Calculated properties

Experiment gives GdNbO4 (C2/c) b = 11.09 Å (diffraction, on the paper's own axes). Calculations on fergusonite GdNbO4 (ε_[010] = -1%, uniaxial) with PBEsol yield a lattice constant a of 7.068 Å, a lattice constant b of 10.92 Å, a lattice constant c of 5.096 Å, a density of 7.033 g/cm³, a mean distance to the nearest neighbour of 1.958 Å and a shortest distance from Gd to its first shell of neighbours of 2.331 Å.

With PBEsol, we obtain for MoNi5 in P-62m a lattice constant a of 4.350 Å, a lattice constant c of 4.054 Å, a density of 9.735 g/cm³ and a mean distance to the nearest neighbour of 2.483 Å.

With r2SCAN, we obtain for Sc3Ni2Cu in P-3m1, no. 164 a lattice constant a of 4.490 Å, a lattice constant c of 11.01 Å, a density of 5.456 g/cm³, a mean distance to the nearest neighbour of 2.720 Å, a shortest distance from Cu to its first shell of neighbours of 2.745 Å and a longest distance from Cu to its first shell of neighbours of 2.791 Å.

Calculations on Sb4SeSTe4 in Pm, no. 6 with HSE06+D3 yield a lattice constant a of 7.204 Å, a lattice constant b of 4.153 Å, a lattice constant c of 10.39 Å, a density of 6.048 g/cm³, a mean distance to the nearest neighbour of 2.804 Å and a β of the conventional cell of 101.7 °.

Calculations on TiCoNiZn in F-43m, no. 216 with r2SCAN yield a lattice constant a of 5.780 Å, a density of 7.941 g/cm³ and a mean distance to the nearest neighbour of 2.503 Å.

With r2SCAN, we obtain for Cu2ZnGeSTe3 in Cm, no. 8 ((001) plane strained biaxially by -2.4%) a lattice constant a of 8.032 Å, a lattice constant b of 8.104 Å, a lattice constant c of 7.163 Å, a density of 5.813 g/cm³, a mean distance to the nearest neighbour of 2.389 Å and a shortest distance from Cu to its first shell of neighbours of 2.258 Å.

Calculations on Ti3NbC2N2 in R-3m, no. 166 (pressure: 9 GPa) with r2SCAN yield a lattice constant a of 3.030 Å, a lattice constant c of 29.71 Å, a density of 6.084 g/cm³, a mean distance to the nearest neighbour of 2.125 Å, a shortest distance from Ti to its first shell of neighbours of 2.114 Å and a longest distance from Ti to its first shell of neighbours of 2.151 Å.

With r2SCAN, we obtain for Ni2AgSn6 in C2/m, no. 12 a lattice constant a of 12.93 Å, a lattice constant b of 4.190 Å, a lattice constant c of 9.144 Å, a density of 8.005 g/cm³, a mean distance to the nearest neighbour of 2.666 Å and a β of the conventional cell of 128.3 °.

With r2SCAN, we obtain for Sc2GeO2 in I4/mmm, no. 139 a lattice constant a of 3.543 Å, a lattice constant c of 12.68 Å, a density of 4.060 g/cm³ and a mean distance to the nearest neighbour of 2.302 Å.

With r2SCAN+D3(BJ), we obtain for TaPtTe5 in Cmcm (+1.5% biaxial strain in the (010) plane) a lattice constant a of 3.799 Å, a lattice constant b of 13.37 Å, a lattice constant c of 15.73 Å, a density of 8.426 g/cm³, a mean distance to the nearest neighbour of 2.734 Å and a shortest distance from Ta to its first shell of neighbours of 2.837 Å.

Calculations on ZrPt2S6 in C2/m, no. 12 (ε_[010] = -0.5%, uniaxial) with HSE06+D3 yield a lattice constant a of 13.39 Å, a lattice constant b of 3.548 Å, a lattice constant c of 7.991 Å, a density of 6.131 g/cm³, a mean distance to the nearest neighbour of 2.397 Å and a shortest distance from S to its first shell of neighbours of 2.345 Å.

With r2SCAN, we obtain for W5Al2C3 in R-3m, no. 166 (pressure: 5 GPa) a lattice constant a of 3.002 Å, a lattice constant c of 48.16 Å, a density of 13.37 g/cm³, a mean distance to the nearest neighbour of 2.241 Å, a shortest distance from W to its first shell of neighbours of 2.095 Å and a longest distance from W to its first shell of neighbours of 2.171 Å.

Measurements on Ca3V2O8 (II, trigonal, R3c) find a density of 3.172 g/cm³. With r2SCAN, we obtain for Ca3V2O8 in C2/m, no. 12 a lattice constant a of 9.800 Å, a lattice constant b of 5.506 Å, a lattice constant c of 6.880 Å, a density of 3.442 g/cm³, a mean distance to the nearest neighbour of 1.845 Å and a β of the conventional cell of 114.5 °.

Experiment gives Sr (Im-3m) a = 4.84 Å (BCC, above 557 C) and a density of 2.52 g/cm³ (γ, bcc, high-temperature phase, actual measurement temperature unclear). With r2SCAN, we obtain for bcc Sr a lattice constant a of 4.812 Å, a density of 2.612 g/cm³, a mean distance to the nearest neighbour of 4.167 Å, a shortest distance from Sr to its first shell of neighbours of 4.167 Å and a longest distance from Sr to its first shell of neighbours of 4.167 Å.

As measured, As2Te3 (C2/m) has a = 14.337, b = 4.015, c = 9.887 Å (powder diffraction, on the paper's own axes). As measured, unstrained As2Te3 (monoclinic, C2/m) has a density of 6 g/cm³ (single crystal, 293 K). Calculations on alpha-As2Te3 ((100) plane strained biaxially by -1.6%) with HSE06+D3 yield a lattice constant a of 14.60 Å, a lattice constant b of 3.928 Å, a lattice constant c of 9.782 Å, a density of 6.324 g/cm³, a mean distance to the nearest neighbour of 2.677 Å and a shortest distance from Te to its first shell of neighbours of 2.625 Å.

In the lab, unstrained Ce2O3 (P-3m1) shows a density of 6.86 g/cm³ (293 K). In the lab, unstrained Ce2O3 (hexagonal, P-3m1) shows a = 3.889, c = 6.054 Å (precipitate in Ti alloy). With PBEsol, we obtain for A-Ce2O3 ((11-20) plane strained biaxially by -1.5%) a lattice constant a of 3.760 Å, a lattice constant c of 5.844 Å, a density of 7.505 g/cm³, a mean distance to the nearest neighbour of 2.341 Å, a shortest distance from O to its first shell of neighbours of 2.286 Å and a longest distance from O to its first shell of neighbours of 2.626 Å.

Experimentally, RhBiTe (pyrite type) at ambient pressure has a density of 10.61 g/cm³ (298 K, X-ray density). With r2SCAN, we obtain for RhBiTe in P213, no. 198 (pressure: 3 GPa) a lattice constant a of 6.510 Å, a density of 10.58 g/cm³, a mean distance to the nearest neighbour of 2.680 Å and a mean distance from the Te site to its 4 nearest neighbours of 2.720 Å.

Calculations on FePdNi in Amm2 with PBEsol yield a lattice constant a of 3.706 Å, a lattice constant b of 3.615 Å, a lattice constant c of 10.97 Å, a density of 9.984 g/cm³, a mean distance to the nearest neighbour of 2.525 Å and a shortest distance from Pd to another atom of 2.546 Å.

Calculations on PtCu5Al4 in P3m1 with r2SCAN yield a lattice constant a of 2.712 Å, a lattice constant c of 21.23 Å, a density of 7.623 g/cm³, a mean distance to the nearest neighbour of 2.573 Å, a shortest distance from Al to its first shell of neighbours of 2.531 Å and a longest distance from Al to its first shell of neighbours of 2.866 Å.

Calculations on Ba2CoPO6 in Fm-3m, no. 225 (without spin polarization) with PBEsol yield a lattice constant a of 7.648 Å, a density of 6.839 g/cm³ and a mean distance to the nearest neighbour of 1.987 Å.

With r2SCAN, we obtain for SrAg4Ge3 in P4/mmm, no. 123 a lattice constant a of 4.464 Å, a lattice constant c of 8.326 Å, a density of 7.376 g/cm³ and a mean distance to the nearest neighbour of 2.701 Å.

With r2SCAN, we obtain for Mg3ZnV2O8 in R-3m, no. 166 a lattice constant a of 5.918 Å, a lattice constant c of 14.35 Å, a density of 4.214 g/cm³, a mean distance to the nearest neighbour of 1.890 Å, a shortest distance from Zn to its first shell of neighbours of 2.094 Å and a longest distance from Zn to its first shell of neighbours of 2.094 Å.

Calculations on Sr4AgCu3 in Pmm2, no. 25 (ε_[100] = -1%, uniaxial) with r2SCAN yield a lattice constant a of 4.410 Å, a lattice constant b of 4.514 Å, a lattice constant c of 11.69 Å, a density of 4.632 g/cm³, a mean distance to the nearest neighbour of 2.896 Å and a shortest distance from Cu to its first shell of neighbours of 2.540 Å.

Calculations on YCo2Ga2 in I4/mmm, no. 139 with r2SCAN yield a lattice constant a of 4.043 Å, a lattice constant c of 9.713 Å, a density of 7.244 g/cm³ and a mean distance to the nearest neighbour of 2.483 Å.

With PBEsol, we obtain for Ag4Tl4S6TeSe in P1, no. 1 (ε_[001] = +3.6%, uniaxial) a lattice constant a of 7.128 Å, a lattice constant b of 7.158 Å, a lattice constant c of 8.723 Å, a density of 6.450 g/cm³, a mean distance to the nearest neighbour of 2.539 Å and a shortest distance from Se to its first shell of neighbours of 2.627 Å.

Calculations on Ge3Si2C in Cm, no. 8 ((001) plane strained biaxially by -2%) with r2SCAN yield a lattice constant a of 12.03 Å, a lattice constant b of 3.555 Å, a lattice constant c of 5.274 Å, a density of 4.638 g/cm³, a mean distance to the nearest neighbour of 2.119 Å and a shortest distance from C to its first shell of neighbours of 1.998 Å.

Experimentally, C6H4ClN3 (P-1) has a = 6.376, b = 7.08, c = 7.992 Å (single crystal, 100 K, single-crystal diffraction, on the paper's own axes). Calculations on C6H4ClN3 in P-1, no. 2 (pressure: 1.5 GPa) with r2SCAN+D3(BJ) yield a lattice constant a of 6.188 Å, a lattice constant b of 6.730 Å, a lattice constant c of 7.770 Å, a density of 1.899 g/cm³, a mean distance to the nearest neighbour of 1.218 Å and a shortest distance from N to its first shell of neighbours of 1.313 Å.

Measurements on C7H3IN4 (P21) find a = 4.325, b = 6.907, c = 13.398 Å (100 K, X-ray diffraction, on the paper's own axes). With r2SCAN+D3(BJ), we obtain for C7H3IN4 in P21, no. 4 (pressure: 3 GPa) a lattice constant a of 4.048 Å, a lattice constant b of 6.581 Å, a lattice constant c of 12.96 Å, a density of 2.645 g/cm³, a mean distance to the nearest neighbour of 1.259 Å and a shortest distance from H to its first shell of neighbours of 1.077 Å.

Calculations on Sc5InN6 in P4/mmm, no. 123 with r2SCAN yield a lattice constant a of 3.205 Å, a lattice constant c of 13.65 Å, a density of 5.016 g/cm³, a mean distance to the nearest neighbour of 2.244 Å, a shortest distance from N to its first shell of neighbours of 2.220 Å and a longest distance from N to its first shell of neighbours of 2.360 Å.

Calculations on As5P3 in P1 (P1 order with 75% unlike pairs) with r2SCAN+D3(BJ) yield a lattice constant a of 5.735 Å, a lattice constant b of 5.772 Å, a lattice constant c of 5.772 Å, a density of 4.416 g/cm³ and a mean distance to the nearest neighbour of 2.363 Å.

With HSE06, we obtain for HfGeN2O in Cc, no. 9 a lattice constant a of 10.17 Å, a lattice constant b of 6.168 Å, a lattice constant c of 5.409 Å, a density of 5.776 g/cm³, a mean distance to the nearest neighbour of 1.818 Å and a β of the conventional cell of 90.42 °.

In experiments on CaVO3 (Pm-3m), a = 3.76 Å (cubic perovskite). In experiments on CaVO3 (perovskite type, Pnma), the density is 4.291 g/cm³ (X-ray cell volume). With r2SCAN, we obtain for cubic CaVO3 in Pm-3m, no. 221 a lattice constant a of 3.780 Å, a density of 4.274 g/cm³ and a mean distance to the nearest neighbour of 2.047 Å.